rhombohedral B2AsSb (R3m, rhombohedral) (+2.4% biaxial strain in the (0001) plane) was studied in sX-LDA, where its computed band gap Eg equals 1.06 eV.
sphalerite ZnTe (-1.6% uniaxial strain along [111]) was studied in PBEsol+D3(BJ), where its computed band gap Eg equals 1.38 eV. When unstrained ZnTe (zinc blende, F-43m) is measured, the band gap is 2.25 eV.
Within HISS, Pt2Mo-type MoNi2 is found to have a computed band gap Eg of 0.00 eV.
tetragonal TiRuRh2 (P4/mmm, tetragonal) (on the lattice of TiRuNi2) was studied in r2SCAN meta-GGA, where its computed band gap Eg equals 0.00 eV.
RbNa2TaSe4 (I-42m) (at 2 GPa) was studied in LC-ωPBE+SOC, where its computed band gap Eg equals 7.54 eV.
Within HSE06 hybrid DFT, monoclinic CaMgYWO6 (Cm, monoclinic) is found to have a computed band gap Eg of 0.00 eV.
orthorhombic ordered Mg0.5Cd0.5S0.5Se0.5 (Pmm2, orthorhombic) was studied in LDA (VWN), where its computed band gap Eg equals 1.40 eV.
Pb4SSe2Te (Pmm2) was studied in HSE06 hybrid DFT, where its computed band gap Eg equals 0.71 eV.
tetragonal YCuOS (P4/nmm, tetragonal) (on the lattice of YCuOSe) was studied in CAM-B3LYP, where its computed band gap Eg equals 5.50 eV.
Within GGA-PBEsol, zinc-blende AlAs (-1% biaxial strain in the (111) plane) is found to have a computed band gap Eg of 1.25 eV. In the lab, unstrained AlAs (F-43m) shows a band gap of 2.17 eV (300 K, indirect).
Within HSE06 hybrid DFT, Pb5SSe2Te2 (I4mm) is found to have a computed band gap Eg of 0.91 eV.
Within GW (G₀W₀@PBEsol), orthorhombic PbGe2S6 (Fdd2, orthorhombic) (remark: doubtful: the result may owe much to the strain of another method's geometry) is found to have a computed band gap Eg of 1.26 eV.
Within HSE06 hybrid DFT, orthorhombic CoCu5 (Cmmm, orthorhombic) is found to have a computed band gap Eg of 0.00 eV.
Within GGA-PBEsol, monoclinic ordered Cs0.5Rb0.5AlS2 (C2, monoclinic) (-3% uniaxial strain along [010]) is found to have a computed band gap Eg of 3.37 eV.
In3Ga2AsSb4 (R3m) (-2.25% uniaxial strain along [0001], other dimensions held) was studied in HISS+SOC, where its computed band gap Eg equals 0.31 eV.
Within r2SCAN meta-GGA, trigonal MgCdZnO3 (P3m1, trigonal) (at 10 GPa) is found to have a computed band gap Eg of 1.03 eV.
Within revTPSS, monoclinic Tl2HSBr (P2_1/m, monoclinic) is found to have a computed band gap Eg of 1.84 eV.
rhombohedral VRuCoSi3 (R3m, rhombohedral) was studied in r2SCAN meta-GGA, where its computed band gap Eg equals 0.00 eV.
NaScS2 (P-3m1) was studied in rev-vdW-DF2, where its computed band gap Eg equals 1.61 eV.
Within HISS, monoclinic Ag6Al (C2/m, monoclinic) is found to have a computed band gap Eg of 0.00 eV.
orthorhombic ordered Cd0.75Hg0.25Te (Amm2, orthorhombic) was studied in HSE06 hybrid DFT, where its computed band gap Eg equals 1.13 eV. In the lab, Cd0.75Hg0.25Te (alloy, F-43m) shows an optical gap of 1.15 eV (film, electrodeposited as x = 0.72, annealed at 300 C with Hg loss, optical absorption).
Within GGA-PBEsol, tetragonal Pt4Rh6LiAu (I4/mmm, tetragonal) is found to have a computed band gap Eg of 0.00 eV.
LaPdCuZn (R3m) (-2.4% biaxial strain in the (11-20) plane) was studied in r2SCAN meta-GGA, where its computed band gap Eg equals 0.00 eV.
Within HSE06 hybrid DFT, trigonal Gd2O2Se (P-3m1, trigonal) is found to have a computed band gap Eg of 3.05 eV. As measured, it has a band gap of 3.6 eV (powder).